At the PW91 level, Sr2TiSnO6 (P4/m) shows a calculated smallest direct gap of 2.850 eV.
According to r2SCAN+SOC, rock-salt yttrium monoselenide (#225) (-2.4% biaxial strain parallel to (001)) has a volume of 22.9 Å³ per atom. Experiment gives unstrained YSe (Fm-3m) a volume of 23.19 Å³/atom (diffraction).
At the PBE+U level, NiBi2O4 (#135) shows a max. atomic spin moment ms of 1.780 μB.
At the DFT-PBEsol level, Mo2NbN3 (#174) (uniaxially strained by -1.5% along [0001]) shows a volume of 10.8 Å³ per atom.
At the DFT-PBEsol level, BaRh2Ge2 (I4/mmm) shows a volume of 20.4 Å³ per atom.
At the PBE+rVV10L level, Zn2SnGeO6 (#146) (+2.4% biaxial strain parallel to (0001)) shows a calculated band gap of 1.75 eV.
At the GFN1-xTB (tight binding) level, Ru3IrO8 (#10) shows a bulk modulus K of 171 GPa.
At the DFT-PBEsol level, ZrNbMo2N4 (#10) (-1.5% biaxial strain parallel to (001)) shows a mean density of states in a window of roughly ±0.2 eV centred on EF of 0.306 states/eV per atom, a strain energy per atom of 9.995 meV per atom and a mean biaxial stress (tension positive) of -10.46 GPa.
At the GW (G0W0 from PBE) level, InAlPSb (#25) (uniaxially strained by +2.25% along [100]) shows a calculated band gap of 0.82 eV.
At the DFT-PBEsol level, an atomically thin sheet of BiSbS3 shows a cell parameter a of 3.827 Å, a b lattice parameter of 14.12 Å, an average nearest-neighbor distance of 2.553 Å and an out-of-plane distance between the outermost atoms of 6.636 Å.
At the DFT-PBE level, Li2TaNbO6 (#123) shows a formation enthalpy of -2.49 eV per atom.
According to GLLB-SC, Mg4Se3Te (#156) has an electron effective mass of 0.24 m0.
According to DFT-PBE, CeYAl4 (F-43m) (remark: doubtful) has a mean density of states in a window of roughly ±0.2 eV centred on EF of 1.541 states/eV per atom.
At the DFT-PBE level, BaCo9P5 (#194) shows a formation enthalpy of -0.63 eV per atom.
According to LAK, YAlN2 (#123) (in the YScN2 lattice) has a calculated band gap of 0.25 eV.
At the DFT (r2SCAN) level, hcp niobium metal (#194) shows a mean density of states in a window of roughly ±0.2 eV centred on EF of 1.313 states/eV per atom and a mean carrier speed at the Fermi energy of 4.984 10⁵ m/s.
At the DFT-PBE level, TiNbN2 (P4/mmm) shows a mean density of states in a window of roughly ±0.4 eV centred on EF of 0.456 states/eV per atom.
At the SevenNet-0 (machine-learned potential) level, YAl3Te4 (#97) shows a formation enthalpy of -0.45 eV per atom.
At the PET-MAD-S 1.6 (machine-learned potential) level, MgZnO2 (R3m) shows a volume of 11.8 Å³ per atom.
At the DFT (r2SCAN) level, Sr4V2BiO9 (Cm) shows a max. atomic spin moment ms of 1.240 μB.
According to DFT-PBE, In3GaP2As2 (#8) (+2% biaxial strain parallel to (001), zero out-of-plane strain) has an average nearest-neighbor distance of 2.567 Å, a minimum first-shell distance around Ga of 2.460 Å and a maximum first-shell Ga–neighbour separation r_max of 2.540 Å.
At the DFT (r2SCAN) level, caesium hexafluorosilicate (#225) shows a volume of 19.5 Å³ per atom. When it is measured, the volume is 19.52 Å³/atom (diffraction).
According to hybrid DFT (HSE06), Cd3Hg2Se5 (#119) has a calculated smallest direct gap of 0.791 eV.
At the DFT-PBE level, Ag3BiS3 (R3c) shows an electron effective mass of 0.45 m0.
At the DFT-PBE level, PbSrTi2O6 (#123) shows a formation enthalpy of -2.69 eV per atom.
According to MACE-MPA-0 (machine-learned potential), CsScPBr (R3m) has a formation enthalpy of -1.27 eV per atom.
At the r2SCAN+D3(BJ) level, Sn3S2Se4 (#156) (uniaxially strained by +0.75% along [1-100]) shows an average transverse strain of -0.197 %.
At the DFT-PBEsol level, SiSn (#225) shows a formation enthalpy of 0.26 eV per atom.
According to DFT (LDA), SrZn2P2 (#164) (applied [11-20]–[0001] shear of +4.5%) has a direction-averaged hole mass mh (harmonic mean) of 0.219 m0, a strain energy per atom of 5.222 meV per atom and a τ of 1.923 GPa.
According to DFT-PBEsol, HfTi3Si4 (Pmmm) (-0.75% uniaxial strain along [001]) has a mean density of states in a window of roughly ±0.2 eV centred on EF of 0.531 states/eV per atom, a strain energy per atom of 0.474 meV per atom and a stress along the uniaxial loading direction (positive for tension) of -1.315 GPa.
At the DFT-PBE level, PdNi3GeSi3 (Pm) (at 12 GPa) shows a cell parameter a of 5.277 Å, a b lattice parameter of 3.312 Å, a unit-cell edge length c of 5.712 Å, a density ρ of 7.310 g/cc, an average nearest-neighbor distance of 2.300 Å and a minimum first-shell distance around Pd of 2.343 Å.
According to rVV10, SnF2Br2 (Cmmm) (-1.2% biaxial strain in the (010) plane) has a strain energy per atom of 2.953 meV per atom and a mean biaxial stress (tension positive) of -1.433 GPa.